## strontium mercury tungsten oxide (Sr₂HgWO₆) (P2₁/c)
SCAN results
mass per unit volume: 7.70 g/cm^3

## KYHf₃CN₄ (P6₃mc)
r2SCAN results
elastic shear modulus: 97 GPa
Young modulus: 240 GPa

## MgSiAs2 (Pna21), start: r²SCAN
GW (G₀W₀@r2SCAN) results
computed band gap: 2.41 eV
lab value: MgSiAs2 (I-42d): band gap 1.83 eV

## ordered Cs₀.₅Li₀.₅BeI₂Cl (P1)
r2SCAN+rVV10 results
formation enthalpy: -1.32 eV atom⁻¹

## Y5HfN6 (C2/m)
r2SCAN results
incompressibility: 186 GPa

## iron(II,III) oxide (Fe₃O₄) (P4₁)
r2SCAN+U results
elastic shear modulus: 68 GPa
Young modulus: 183 GPa
lab value: Fe3O4 (cubic, Fd-3m): Young's modulus 230 GPa (293 K, polycrystal average from single-crystal data); Fe3O4 (magnetite, inverse spinel, Fd-3m): shear modulus 60.3 GPa (single crystal, VRH average from single-crystal constants, GHz ultrasonic interferometry)

## ordered Hg₀.₇₅Cd₀.₂₅O (I4̄2m), (110) surface
r2SCAN results
surface formation energy: 0.37 J m-2

## titanium tantalum nitride (TiTa₃N₄) (P6̄m2)
PBEsol results
formation enthalpy: -1.39 eV atom⁻¹